Calculated properties

WC gives CoNiSi4 (space group Pmmn) (+3% biaxial strain in the (100) plane) a volume of 13.2 Å^3/atom.
OFR2 gives cubic Pd₇Sn (space group Fm-3m, #225) a volume of 15.2 Å^3/atom.
r²SCAN gives monoclinic La₂PdPtAl₂N₂ (space group P2₁/m, #11) a volume of 17.5 Å^3/atom.
r²SCAN predicts that B2 PdAl (space group Pm-3m, #221) has a volume of 14.2 Å^3/atom.
PBEsol predicts that Si-III has a volume of 18.1 Å^3/atom. As measured, it has a volume of 18.26 Å³/atom (diffraction).
MACE-MPA-0 (machine-learned potential) predicts that cubic Sr₂ScAgO₆ (space group Fm-3m, #225) has a volume of 13.5 Å^3/atom.
rVV10 predicts that SnPtSSe3 (space group Pm) has a volume of 23.4 Å^3/atom.
PBEsol predicts that Sr2ScNbO6 (space group Fm-3m) has a volume of 13.1 Å^3/atom.